[HSE06] InMgPt [F-43m]: average volume per atom = 21.2 Å³/atom
[PBEsol] Mg3TiCoRh3 [I212121]: average volume per atom = 14.1 Å³/atom
[SevenNet-0 (machine-learned potential)] MgGaAlO4 [Imma]: average volume per atom = 10.2 Å³/atom
[PBEsol] Ag2Au5 [C2/c]: average volume per atom = 16.9 Å³/atom
[PBEsol] As2Cu2Zr [P-3m1]: average volume per atom = 16.8 Å³/atom
[r²SCAN] BrCdClFK [Pm]: average volume per atom = 27.2 Å³/atom
[PBEsol] ferberite (FeWO4) [P2/c]: average volume per atom = 10.8 Å³/atom; vs experiment: volume = 11.31 Å³/atom (diffraction)
[mBEEF] CaMo2O8Pb [I-4]: average volume per atom = 14.4 Å³/atom